First-principles data

At the DFT (PBEsol) level, B3N2As (P3m1, #156) shows a lowest optical phonon at the zone centre (negative if imaginary) of 176.4 cm⁻¹.

According to DFT (PBEsol), MgZnSSe (P-4m2, #115) (ε_biax = +3% in the (001) plane) has a lowest optical phonon at the zone centre (negative if imaginary) of 55.44 cm⁻¹, a mean electronic relative permittivity of 5.560, a long-wavelength refractive index (mean over directions) of 2.358 and a birefringence (extraordinary less ordinary index) of -0.068.

According to DFT (PBEsol), RbRaF6 (rubidium radium fluoride) (Pm-3, #200) ([001] axis strained uniaxially by -1%) has a lowest optical phonon at the zone centre (negative if imaginary) of 67.41 cm⁻¹.

At the r2SCAN meta-GGA level, Sc6AlN7 (scandium aluminum nitride) (Immm, #71) (ε_biax = +0.8% in the (001) plane) shows a lowest optical phonon at the zone centre (negative if imaginary) of -142.2 cm⁻¹.

At the DFT (PBEsol) level, Ta2Al intermetallic (I4/mmm, #139) shows a lowest optical phonon at the zone centre (negative if imaginary) of 146.2 cm⁻¹.

According to r2SCAN meta-GGA, CaTiV2O8 (calcium titanium vanadium oxide) (I-4m2, #119) has a lowest optical phonon at the zone centre (negative if imaginary) of 63.10 cm⁻¹.

At the DFT (PBEsol) level, Cd6S3SeTe2 (P3m1, #156) shows a lowest optical phonon at the zone centre (negative if imaginary) of 20.28 cm⁻¹, a mean lattice thermal conductivity at 300 K of 2.794 W/(m K), a lattice thermal conductivity across the c axis at 300 K of 3.117 W/(m K) and a mean lattice thermal conductivity at 300 K with a single isotope of each element of 2.836 W/(m K).

At the PET-OMat-S (machine-learned potential) level, GaAl2Sb3 (I-4m2) (at 0.5 GPa) shows a lowest optical phonon at the zone centre (negative if imaginary) of 59.15 cm⁻¹, a mean lattice thermal conductivity at 300 K of 29.83 W/(m K), a lattice thermal conductivity across the c axis at 300 K of 32.19 W/(m K) and a mean lattice thermal conductivity at 300 K with a single isotope of each element of 30.31 W/(m K).

According to r2SCAN+D3(BJ), 1T-zirconium ditelluride (+4.5% [1-100] uniaxial strain, lateral dimensions fixed) has a lowest optical phonon at the zone centre (negative if imaginary) of 102.4 cm⁻¹.

According to PET-MAD-S 1.6 (machine-learned potential), SrIrCuZn intermetallic (R3m, #160) ([1-100] axis strained uniaxially by -1%) has a lowest optical phonon at the zone centre (negative if imaginary) of 64.83 cm⁻¹.

According to DFT (PBEsol), In2AlN3 (indium aluminum nitride) (Cmc21, #36) has a lowest optical phonon at the zone centre (negative if imaginary) of 101.0 cm⁻¹, a mean lattice thermal conductivity at 300 K of 47.62 W/(m K) and a mean lattice thermal conductivity at 300 K with a single isotope of each element of 47.90 W/(m K).

At the DFT (PBEsol) level, LiScAgAl (F-43m) shows a lowest optical phonon at the zone centre (negative if imaginary) of 182.6 cm⁻¹.

At the r2SCAN meta-GGA level, Lu6P3TeSe2 (C2/m, #12) shows a lowest optical phonon at the zone centre (negative if imaginary) of 76.54 cm⁻¹.

According to PET-MAD-S 1.6 (machine-learned potential), ScGa2AlN4 (Cmmm) (+3% biaxial strain in the (010) plane, other dimensions held) has a lowest optical phonon at the zone centre (negative if imaginary) of 107.0 cm⁻¹.

At the r2SCAN+rVV10 level, Zr3S2Se4 (P-3m1) shows a lowest optical phonon at the zone centre (negative if imaginary) of 21.40 cm⁻¹.

At the r2SCAN meta-GGA level, AuPt intermetallic (P-6m2, #187) shows a lowest optical phonon at the zone centre (negative if imaginary) of 106.2 cm⁻¹.

At the DFT (PBEsol) level, lithium thioindate (P-3m1, #164) shows a lowest optical phonon at the zone centre (negative if imaginary) of 130.4 cm⁻¹, a mean electronic relative permittivity of 6.976, a mean lattice thermal conductivity at 300 K of 2.086 W/(m K), a lattice thermal conductivity across the c axis at 300 K of 2.429 W/(m K), a lattice thermal conductivity along the c axis at 300 K of 1.397 W/(m K) and a mean lattice thermal conductivity at 300 K with a single isotope of each element of 2.090 W/(m K). When LiInS2 (Pna21) is measured, the thermal conductivity is 0.076 W/(cm K) and the thermal conductivity is 7.6 W/(m K) (along c, 300 K).

At the HSE06 hybrid DFT level, Cs2Ga2As2O (C2/m, #12) ([100], [010] shear strain component = +6.75%) shows a lowest optical phonon at the zone centre (negative if imaginary) of 45.21 cm⁻¹.

At the MACE-MPA-0 (machine-learned potential) level, Nb2TiMo intermetallic (Cmm2, #35) shows a lowest optical phonon at the zone centre (negative if imaginary) of 79.28 cm⁻¹.

At the rVV10 level, AlBN2 (Pm, #6) shows a lowest optical phonon at the zone centre (negative if imaginary) of 270.1 cm⁻¹.

At the DFT (PBEsol) level, YNi3Ga2 intermetallic (Cmmm, #65) shows a lowest optical phonon at the zone centre (negative if imaginary) of 93.05 cm⁻¹, an electron-phonon coupling constant λ of 0.382 and an electrons' mean free path at 300 K of 5.826 nm.

According to DFT (PBEsol), SrAlF6 (strontium aluminum fluoride) (Fm-3m, #225) (ε_biax = +2.4% in the (001) plane) has a lowest optical phonon at the zone centre (negative if imaginary) of 53.66 cm⁻¹.

According to DFT (PBEsol), RbB3S5 (P1, #1) (using the KB3S5 cell parameters) has a lowest optical phonon at the zone centre (negative if imaginary) of 64.40 cm⁻¹, a mean electronic relative permittivity of 4.522 and a long-wavelength refractive index (mean over directions) of 2.127.

At the MACE-MPA-0 (machine-learned potential) level, Ba4AuGa intermetallic (P4/mmm, #123) shows a lowest optical phonon at the zone centre (negative if imaginary) of 22.46 cm⁻¹.

According to DFT (PBEsol), SnZn4S5 (tin zinc sulfide) (Imm2, #44) has a lowest optical phonon at the zone centre (negative if imaginary) of 22.34 cm⁻¹.

According to MACE-MPA-0 (machine-learned potential), Sr4Zn3HgAs4 (strontium zinc mercury arsenide) (P1, #1) has a lowest optical phonon at the zone centre (negative if imaginary) of 38.46 cm⁻¹.

At the DFT (PBEsol) level, Mg3Zn2S3Se2 (R3m) (at 2 GPa) shows a lowest optical phonon at the zone centre (negative if imaginary) of 30.23 cm⁻¹, a mean electronic relative permittivity of 5.261, a long-wavelength refractive index (mean over directions) of 2.294 and a birefringence (extraordinary less ordinary index) of -0.078.

According to r2SCAN meta-GGA, ZnHfO3 (zinc hafnium oxide) (R3c, #161) (+1.5% [1-100] uniaxial strain, lateral dimensions fixed) has a lowest optical phonon at the zone centre (negative if imaginary) of 69.24 cm⁻¹, a mean electronic relative permittivity of 4.398 and a long-wavelength refractive index (mean over directions) of 2.097.

At the DFT (PBEsol) level, silicon (C2/m, #12) shows a lowest optical phonon at the zone centre (negative if imaginary) of 71.92 cm⁻¹, a mean lattice thermal conductivity at 300 K of 47.49 W/(m K) and a mean lattice thermal conductivity at 300 K with a single isotope of each element of 48.92 W/(m K). When Si (Fd-3m) is measured, the thermal conductivity is 156 W/(m K) (300 K, handbook value).

At the DFT (PBEsol) level, Ti3Pt3Ge2Si (I-4m2, #119) shows a lowest optical phonon at the zone centre (negative if imaginary) of 91.47 cm⁻¹.

At the optB88-vdW level, Pb4HgSe3Te2 (R3m, #160) shows a lowest optical phonon at the zone centre (negative if imaginary) of 14.38 cm⁻¹.

At the MACE-MPA-0 (machine-learned potential) level, ordered Ag2S0.5Se0.5 (P4mm, #99) shows a lowest optical phonon at the zone centre (negative if imaginary) of 23.82 cm⁻¹.